DFT results

Na2S (P42/mnm) by PBEsol+D3(BJ) -> mean atomic volume 26 Å3/atom [measured: Na2S (Fm-3m): volume 23.39 Å³/atom (diffraction)]
Ge2In2O5 (No. 164) by DFT (LDA) -> theoretical band gap 0.3 eV
CdZnSnO4 (Imma) by HSE06@PBE -> theoretical E_g^dir 2.062 eV
AgCu3O2 (No. 64), uniaxially strained by -2% along [100] by DFT-PBEsol (remark: doubtful) -> unit-cell edge length b 6.912 Å
LuGaSn (Imma) by DFT-PBE -> lattice parameter a 5.267 Å, unit-cell edge length b 6.693 Å, lattice constant c 7.934 Å, D_calc 8.631 g/cm3, average nearest-neighbor distance ⟨d_NN⟩ 2.889 Å, shortest Sn–neighbor distance in the first coordination shell 2.910 Å
Sr2ZrTiO6 (No. 123) by hybrid DFT (HSE06) -> theoretical band gap 3.2 eV
cubic perovskite LaGaO3, 4 GPa by DFT-PBEsol -> mean atomic volume 11 Å3/atom [measured: LaGaO3 (Pnma) at ambient pressure: volume 11.78 Å³/atom (diffraction)]
Ni2AgInSb (No. 156) by DFT-PBEsol -> mean density of states in a window of roughly ±0.2 eV centred on E_F 0.357 states/eV per atom